DFT results

Calculations on LuYO3 (Cm) with r²SCAN yield an energy above competing phases of 35 meV/atom and a cohesive energy of 7.22 eV/atom.
With r²SCAN, we obtain for LiBePO₄ (lithium beryllium phosphate) (Pna2₁, no. 33) a calculated band gap of 7.27 eV.
With r²SCAN+rVV10, we obtain for TaTc (Pm-3m) a formation energy of -0.58 eV/atom.
Calculations on Pb₅O₄S (P2₁/m, no. 11) (species: O2 S) with r²SCAN+rVV10 yield an energy to give off O2 of 5.09 eV per molecule, a mass that the first step gives off as O2 of 5.7 %, an energy to give off solid S of 1.34 eV per S atom and a mass that the first step gives off as S of 2.8 %.
With r²SCAN, we obtain for YCuSb₂ (P4/nmm, no. 129) a calculated band gap of 0.00 eV.
With HSE, we obtain for Li₄(PO₄)F (P2₁, no. 4) a calculated band gap of 8.19 eV.
With r²SCAN+U, we obtain for NiHfF₆ (R3̄, no. 148) a volume of 14.1 Å³/atom.
Calculations on BaCuAs (P6₃/mmc, no. 194) with r²SCAN+rVV10 yield a bulk modulus of 60 GPa.
Calculations on double perovskite Ba2FeMoO6 (Fm-3m) with r²SCAN+U yield a net magnetic moment of 0.00 μB/atom. Experimentally, it has a saturation moment per atom of 0.36 μB (powder, SQUID magnetometry).
With HSE, we obtain for terlinguaite (Hg₂OCl) a calculated least direct gap of 2.96 eV.
With r²SCAN, we obtain for SmInSn₂ (P4/mmm, no. 123) a formation energy of -0.53 eV/atom.
With an optimally tuned hybrid (PBE-based), we obtain for ZnSc2S4 (Fd-3m) a tuned share of exact exchange at short range of 30.7 % and a spread of the Wannier function that it's tuned on of 2.19 Å².
With GGA-PBE, we obtain for BeHfO₃ (R3̄c, no. 167) a density of 7.32 g/cm³, an energy above competing phases of 113 meV/atom and a cohesive energy of 6.96 eV/atom.
Calculations on Hf₂Br₃Cl₃ (Pmmn, no. 59) with HSE yield a calculated band gap of 0.70 eV.
Calculations on suanite (magnesium pyroborate) with PBE0 yield a calculated least direct gap of 8.02 eV, a density of 2.91 g/cm³ and an energy above competing phases of -11 meV/atom. In experiments on Mg2B2O5 (P21/c), the density is 2.91 g/cm³ (suanite, measured specific gravity).
With r²SCAN, we obtain for V₃Te₂ (I4/mmm, no. 139) a density of 6.46 g/cm³, a cohesive energy of 3.97 eV/atom and a states at Fermi level of 0.521 per eV per atom.
Calculations on Ag₂Be₃S₄ (P4̄m2, no. 115) with GGA-PBE yield a net magnetic moment of 0.00 μB/atom.
Calculations on LiScS2 (Cm) with HSE yield a calculated band gap of 2.34 eV.
With r²SCAN, we obtain for K4V2O7 (P1) a volume of 17.4 Å³/atom.
Calculations on Gd₂MnC₂Br (Amm2, no. 38) with GGA-PBE yield a largest atomic moment of 6.84 μB, a magnetisation of 0.00 T and a size of the spin polarisation at Fermi level of 0.0 %.
With GGA-PBE, we obtain for PrPt₃B (P4mm, no. 99) a bulk modulus of 169 GPa.
With r²SCAN+rVV10, we obtain for alpha-CoI2 (P-3m1) a formation energy of -0.24 eV/atom. As measured, it has a formation enthalpy of -89 kJ/mol (298 K).
With rev-vdW-DF2, we obtain for BiInS₃ (Pnma, no. 62) a density of 5.77 g/cm³.
With derived from a Pourbaix diagram (r²SCAN, with tabulated energies of ions and oxides), we obtain for KMo3S3 (P63/m) a largest driving force per Mo atom to decompose in water at pH 0 from −0.2 to 0.2 V of 1.15 eV.